When K4ZnSb2 (R-3m) is calculated with r2SCAN+rVV10, the formation energy is -0.54 eV atom⁻¹.

We ran r2SCAN+rVV10 on Ni<sub>6</sub>SbN<sub>2</sub> (#162) and found that its formation energy is 0.19 eV atom⁻¹.

We ran r²SCAN on GdRh<sub>6</sub>InB<sub>2</sub> (#225) and found that its formation energy is -0.59 eV atom⁻¹.

We ran r²SCAN on LaCo3Cu2As3 (Cmcm) (no spin) and found that its formation energy is -0.36 eV atom⁻¹.

We ran r2SCAN+rVV10 on KNi<sub>2</sub>F<sub>5</sub> (#12) and found that its formation energy is -2.43 eV atom⁻¹.

When LuCoNi<sub>2</sub>B<sub>2</sub> (#65) is calculated with r²SCAN, the formation energy is -0.50 eV atom⁻¹.

We ran r2SCAN+rVV10 on TaWC<sub>2</sub> (#194) and found that its formation energy is -0.23 eV atom⁻¹.

When KAu<sub>3</sub>Cd<sub>2</sub> (#191) is calculated with r²SCAN, the formation energy is -0.26 eV atom⁻¹.

We ran r²SCAN on NbMnRu<sub>2</sub> (#225) and found that its formation energy is -0.31 eV atom⁻¹.

When ζ-niobia is calculated with r²SCAN, the formation energy is -2.89 eV atom⁻¹. Experiment gives Nb2O5 (high-temperature form, P2/m) a formation enthalpy of -454 kcal/mol, or -2.812 eV/atom (298 K).

We ran r²SCAN on Cs2RbOsO6 (Fmm2) and found that its formation energy is -1.43 eV atom⁻¹.

We ran r²SCAN on Na<sub>3</sub>Mn<sub>2</sub>S<sub>4</sub> (#15) and found that its formation energy is -1.19 eV atom⁻¹.

We ran r2SCAN+D4 on claudetite II (As2O3) (P21/c) and found that its formation energy is -1.29 eV atom⁻¹. Experimentally, it has a formation enthalpy of -654.8 kJ/mol (monoclinic (claudetite), 298 K).

When LiBe<sub>2</sub>MoO<sub>4</sub> (#166) is calculated with r2SCAN+U, the formation energy is -2.32 eV atom⁻¹.

We ran r²SCAN on Ca<sub>5</sub>InSi<sub>2</sub> (#140) and found that its formation energy is -0.56 eV atom⁻¹.

When SrLu<sub>4</sub>O<sub>7</sub> (#8) is calculated with r²SCAN, the formation energy is -3.65 eV atom⁻¹.

We ran r²SCAN on Co<sub>2</sub>RhSn (#216) and found that its formation energy is -0.04 eV atom⁻¹.

When NdPtSb (#216) is calculated with GGA-PBE, the formation energy is -1.15 eV atom⁻¹.

We ran r2SCAN+rVV10 on titanium ditelluride (#194) (treated as non-magnetic) and found that its formation energy is -0.73 eV atom⁻¹. Experimentally, TiTe2 (P-3m1) has a formation enthalpy of -50.9 kcal/mol.

We ran r²SCAN on SrPtGe<sub>2</sub>As (#107) and found that its formation energy is -0.70 eV atom⁻¹.

When NbOBr3 (P-421m) is calculated with r2SCAN+rVV10, the formation energy is -1.57 eV atom⁻¹. In experiments on NbOBr3 (phase not stated), the formation enthalpy is -179.3 kcal/mol (298 K).

We ran r2SCAN+rVV10 on KBaAs (#194) and found that its formation energy is -1.01 eV atom⁻¹.

We ran optB86b-vdW on IrSeI (#156) and found that its formation energy is -0.10 eV atom⁻¹.

We ran r²SCAN on Ti<sub>2</sub>Al<sub>3</sub>C<sub>4</sub> (#194) and found that its formation energy is -0.52 eV atom⁻¹.

When Cs<sub>2</sub>MnSe<sub>2</sub> (#72) is calculated with r2SCAN+rVV10, the formation energy is -1.32 eV atom⁻¹.

When sodium diselenide (#194) is calculated with r²SCAN, the formation energy is -1.00 eV atom⁻¹. Experimentally, it has a formation enthalpy of -193.9 kJ/mol for NaSe (reaction calorimetry in liquid ammonia).

When Na<sub>3</sub>Al<sub>7</sub>P<sub>8</sub> (#164) is calculated with r2SCAN+rVV10, the formation energy is -0.53 eV atom⁻¹.

When LaAcCl<sub>6</sub> (#11) is calculated with r2SCAN+rVV10, the formation energy is -2.91 eV atom⁻¹.

When calcite lutetium borate is calculated with r²SCAN, the formation energy is -3.32 eV atom⁻¹.

We ran r²SCAN on Mn5N2 (I4/mmm) and found that its formation energy is -0.40 eV atom⁻¹. As measured, Mn5N2 (phase not stated) has a formation enthalpy of -58 kcal/mol (298 K).

When SmZn<sub>2</sub> (#227) is calculated with r²SCAN, the formation energy is -0.38 eV atom⁻¹.

We ran r2SCAN+rVV10 on Tl4HgSeS2 (Ibam) and found that its formation energy is -0.36 eV atom⁻¹.